manganese distannide in I4/mcm; CHGNet 0.3.0 (machine-learned potential); atomic volume: 19.8 Å³/atom; vs expt.: volume 20.13 Å³/atom (diffraction)
WMo3S4Se4 in P3m1, +1% biaxial strain in the (0001) plane; MACE-MPA-0+D3(BJ) (machine-learned potential); total energy per atom referenced to zero strain: 3.338 meV per atom; mean in-plane stress σ$_∥$ (positive = tensile): 2.723 GPa
GeIn$_2$S$_2$Te$_2$ in Imm2, on the lattice of GeSb2S2Te2; r²SCAN; avg. NN distance r$_{NN}$: 2.588 Å; average of the 6 shortest interatomic distances from the In site: 2.924 Å
In$_2$GeSiO$_7$ in Cm, -0.75% biaxial strain in the (100) plane; MACE-MPA-0 (machine-learned potential) (remark: without LO-TO splitting); maximum zone-center phonon frequency (no LO-TO splitting): 1011 1/cm